AuRhCa2N in P4/mmm, No. 123 was studied in DFT-PBEsol, where its elastic tensor component C33 equals 364.6 GPa, its elastic tensor component C44 equals 33.96 GPa, its free-carrier plasma energy averaged over all directions equals 4.958 eV, its ab-plane unscreened plasma frequency equals 3.000 eV, its intraband plasma energy for polarisation parallel to the c axis equals 7.467 eV and its mean ρ0 × λ over crystal directions equals 14.19 10⁻¹⁶ Ω m².

LiAgGa2S4 in I-42m was studied in DFT-r2SCAN, where its softest optical mode frequency at q = 0 (negative if unstable) equals 60.37 cm⁻¹.

ZnNiV3Ti in I4/mmm, No. 139 was studied in SevenNet-l3i5 (machine-learned potential) (remark: doubtful: the cell and its end members may not have kept one structure), where its mixing energy relative to Ti4NiZn and V4NiZn in the P4/mmm structure equals 18.02 meV atom⁻¹.

Within r2SCAN+SOC, Cu2ZrGe2 in Fmmm, No. 69 is found to have a cell volume per atom of 15.4 Å^3/atom.

Within DFT-r2SCAN, Pd2Fe4Nb5Ti in I4/mmm, No. 139 is found to have an average DOS within approximately ±0.4 eV of the Fermi level of 0.710 states/eV per atom and a frequency of the highest optical mode at Γ in the computed cell of 339.1 cm⁻¹.

Mg3N2 in R-3c, No. 167 (+1% uniaxial deformation along [0001]) was studied in DFT-r2SCAN, where its softest optical mode frequency at q = 0 (negative if unstable) equals 230.6 cm⁻¹, its average κL at 300 K equals 16.65 W m⁻¹ K⁻¹, its lattice thermal conductivity perpendicular to the c axis at 300 K equals 16.16 W m⁻¹ K⁻¹, its c-axis lattice thermal conductivity at 300 K equals 17.63 W m⁻¹ K⁻¹ and its directionally averaged lattice thermal conductivity at 300 K without isotope scattering equals 17.45 W m⁻¹ K⁻¹.

Within DFT (LDA), BeMgSi2P4 in I-4, No. 82 is found to have a hole effective mass (harmonic mean over directions) of 0.364 mₑ.

Within rev-vdW-DF2, rhombohedral MoS2 (ε_biax = -2.4% in the (0001) plane, all other strains zero) is found to have an E_strained − E_unstrained of 18.95 meV atom⁻¹ and an avg. in-plane stress (+ = tension) of -7.399 GPa.

ScSe2 in C2/m, No. 12 was studied in DFT-r2SCAN, where its average DOS within approximately ±0.4 eV of the Fermi level equals 0.310 states/eV per atom and its frequency of the highest optical mode at Γ in the computed cell equals 268.1 cm⁻¹.

Within BLYP, K2TiRuO6 in Fm-3m is found to have an average DOS within approximately ±0.2 eV of the Fermi level of 0.502 states/eV per atom.

HfAg5 in P4/mmm was studied in SCAN (remark: doubtful: it includes the strain energy of another functional's geometry), where its formation energy equals 0.02 eV atom⁻¹.

Within DFT (LDA), NaCl-type BaO ((001)-plane biaxial strain: -2.4%) (remark: without LO-TO splitting) is found to have a highest Γ-point phonon frequency of 167 cm⁻¹. In experiments on unstrained BaO (Fm-3m), the highest zone-centre phonon is 146 cm⁻¹ (infrared TO mode).

Ba2LaSbO6 in C2/m (on the lattice of Ba2LaBiO6) was studied in DFT-PBEsol, where its ε(0) equals 32.1. In experiments on unstrained Ba2LaSbO6 (R-3), the static permittivity is 15.8 (polycrystal, resonant modes of a filled microwave cavity).

PbNa2GeCl6 in R3, No. 146 was studied in DFT-HSE06, where its calculated Eg equals 4.57 eV.

LaIrAl3 in I4mm (on the lattice of LaIrGa3) was studied in DFT-r2SCAN (remark: without LO-TO splitting), where its highest Γ-point phonon frequency equals 354 cm⁻¹.

Within DFT (LDA), rhombohedral LaGaO3 in R-3c is found to have a calculated Eg of 3.57 eV. When LaGaO3 (Pnma) is measured, the band gap is 4.4 eV.

Ta2NbC2 in R-3m, No. 166 (at the lattice parameters of NbV2C2) was studied in DFT-PBEsol, where its softest optical mode frequency at q = 0 (negative if unstable) equals 136.6 cm⁻¹.

Within DFT (LDA), ZrAg5O3 in P31m is found to have a formation energy of -0.95 eV atom⁻¹.

Within DFT-HSE06, stannite CdCu2GeSe4 in I-42m, No. 121 is found to have a cell volume per atom of 23.4 Å^3/atom.

Within HISS, Zn4SSe2Te in Pmm2 is found to have a cell volume per atom of 23.2 Å^3/atom.

Within DFT-HSE06, Bi3Ni2Fe2Zr4Sb in C2, No. 5 is found to have a cell volume per atom of 19.3 Å^3/atom.

fct PtCo was studied in LAK, where its cell volume per atom equals 14.0 Å^3/atom. Measurements on it find a volume of 13.34 Å³/atom (diffraction).

HfZr3P4 in Pm-3m was studied in PET-OMAD-S (machine-learned potential), where its Hill shear modulus equals 61.34 GPa, its polycrystalline Young's modulus (Hill) equals 161.0 GPa, its elastic tensor component C11 equals 342.1 GPa, its elastic tensor component C12 equals 43.68 GPa, its elastic tensor component C44 equals 30.49 GPa and its Voigt-Reuss-Hill Poisson ratio ν_VRH equals 0.312.

YbAg2Si2 in Fmmm was studied in PET-OMat-S (machine-learned potential), where its cell volume per atom equals 18.3 Å^3/atom.